formula  symmetry  case  functional  remark  result  experimental value
IrAl5  R-3c  -  PET-OMat-S (machine-learned potential)  -  volume 15.2 Å³ per atom  -
Mo<sub>6</sub>CoIr  #200  under biaxial strain of -0.75% in the (111) plane  GGA-PBE  -  volume 15.0 Å³ per atom  -
Hf2SnSiO8  I-4m2  -1.5% biaxial strain in the (001) plane  LAK  -  volume 11.8 Å³ per atom  -
HfZrO4  P-4m2  +2.4% biaxial strain in the (001) plane  PET-OMat-S (machine-learned potential)  -  energy relative to the unstrained structure 21.59 meV/atom; average in-plane stress (tensile positive) 12.10 GPa  -
Pb<sub>6</sub>SeTe<sub>5</sub>  #164  -1% uniaxial deformation along [11-20]  r2SCAN meta-GGA  -  effective mass of electrons 0.15 mₑ  -
YGaAl<sub>2</sub>N<sub>4</sub>  #156  -  PET-MAD-S 1.6 (machine-learned potential)  -  ΔE<sub>f</sub> -1.25 eV atom⁻¹  -
Zr<sub>2</sub>FeIr<sub>5</sub>B<sub>2</sub>  #127  -  GGA-PBE  -  magnetic moment 0.36 μ_B/atom  -
HfSiO4  P-6m2  +2% biaxial strain in the (10-10) plane, other dimensions held  GGA-PBEsol  -  ε(0) 4.0  unstrained HfSiO4 (amorphous): static permittivity = 11
Ca<sub>3</sub>SSe<sub>2</sub>  #187  P-6m2 ordering, 19% unlike pairs  RPBE  doubtful: it includes the strain energy of another functional's geometry  ΔE<sub>f</sub> -1.92 eV atom⁻¹  -
MgGeO<sub>3</sub>  #140  external pressure of 10 GPa  GGA-PBE  -  effective mass of electrons 0.32 mₑ  -
W<sub>2</sub>Mo<sub>2</sub>Se<sub>3</sub>Te<sub>5</sub>  #6  +0.5% uniaxial deformation along [010]  r2SCAN+rVV10  -  density of states within about 0.4 eV of the Fermi energy 0.264 states/eV per atom; energy relative to the unstrained structure 0.223 meV/atom; σ (uniaxial, tension positive) 0.551 GPa  -
Sm<sub>2</sub>CuO<sub>4</sub>  #139  fixed La<sub>2</sub>CuO<sub>4</sub> cell  GGA-PBEsol  -  mean distance to the closest neighbouring atom 2.188 Å; mean bond length between the Sm site and its 4 nearest neighbours 2.343 Å  -
Li<sub>3</sub>Al<sub>2</sub>Bi<sub>2</sub>  #12  -  GGA-PBEsol  -  volume 22.7 Å³ per atom  -
tetragonal FeSi<sub>2</sub>  -  -1.5% uniaxial deformation along [100]  PET-OMat-S (machine-learned potential)  -  energy relative to the unstrained structure 2.792 meV/atom; σ (uniaxial, tension positive) -4.788 GPa  -
Al4P2AsSb  R3m  -  MACE-MPA-0 (machine-learned potential)  -  volume 23.2 Å³ per atom  -
Zn<sub>2</sub>SSe  #129  -  r2SCAN meta-GGA  -  theoretical density 5.710 g/cm3; mean distance to the closest neighbouring atom 2.511 Å; a-axis lattice constant 3.678 Å; lattice constant c 10.39 Å; mean bond length between the Zn site and its 6 nearest neighbours 2.601 Å  -
InSbSeTe<sub>2</sub>  -  2D sheet  GGA-PBE  doubtful: the gap is so narrow that the bands may be crossed or inverted  calculated direct band gap 0.133 eV  -
Si2GeO6  C2  -1.5% biaxial strain in the (001) plane  GGA-PBE  -  largest Si–ligand distance in the first coordination shell 1.637 Å; strain perpendicular to the (001) plane 0.579 %  -
antifluorite Mg<sub>2</sub>Pb  -  fixed Mg<sub>2</sub>Sn cell  GGA-PBEsol  -  polycrystalline longitudinal elastic wave velocity v<sub>l</sub> 3.856 km/s; polycrystalline shear wave velocity 2.198 km/s; Debye temperature (elastic) 247.2 K  unstrained Mg2Pb (Fm-3m): Debye temperature = 274 K
LaOH  #70  external pressure of 9 GPa  optB88-vdW  -  volume 16.1 Å³ per atom  -
InAl2Sb3  Imm2  -  GGA-PBE  -  ΔE<sub>f</sub> -0.16 eV atom⁻¹  -
Sc5In3N8  Pmm2  +0.8% uniaxial strain along [010]  PET-OMat-S (machine-learned potential)  -  volume 12.1 Å³ per atom  -
Al  -  -  CHGNet 0.3.0 (machine-learned potential)  -  volume 16.5 Å³ per atom  volume = 16.41 Å³/atom (diffraction)
Sc<sub>2</sub>S<sub>3</sub>  #12  +1% uniaxial deformation along [010], cell otherwise fixed  SevenNet-0+D3(BJ) (machine-learned potential)  -  energy relative to the unstrained structure 0.732 meV/atom; σ (uniaxial, tension positive) 1.138 GPa  -
PdNi<sub>2</sub>  #15  under biaxial strain of +1.6% in the (010) plane  GGA-PBE  -  calculated band gap 0.00 eV  -
Ca<sub>3</sub>SiS  #156  -  rev-vdW-DF2  doubtful  harmonic mean of the directional hole effective masses 0.787 mₑ  -
CuInW2O8  P2  -  WC  doubtful  harmonic mean of the directional hole effective masses 2.859 mₑ  -
CuMnOS  #6  -  BLYP  -  density of states within about 0.4 eV of the Fermi energy 0.325 states/eV per atom; highest spin moment of any atom 3.729 Bohr magnetons  -
Hf<sub>2</sub>ZrMoN<sub>4</sub>  #99  external pressure of 6 GPa  GGA-PBEsol  -  density of states within about 0.2 eV of the Fermi energy 0.440 states/eV per atom  -
CsYHgSe<sub>3</sub>  #63  (001) plane strained biaxially by +2%, remaining dimensions unchanged  DFT-LDA  -  effective mass of electrons 0.20 mₑ  -
Nb₃MoCN₃  Pmm2  -  PET-OMat-S (machine-learned potential)  without LO-TO splitting  maximum zone-center phonon frequency (no LO-TO splitting) 649 1/cm  -
La<sub>2</sub>Pd<sub>4</sub>Ga<sub>3</sub>Al<sub>3</sub>  #191  under biaxial strain of -1% in the (10-10) plane  GGA-PBEsol  -  lattice constant c 8.393 Å; theoretical density 7.701 g/cm3; mean distance to the closest neighbouring atom 2.686 Å; shortest Al–neighbor distance in the first coordination shell 2.566 Å; largest Al–ligand distance in the first coordination shell 2.728 Å; strain perpendicular to the (10-10) plane 0.907 %  -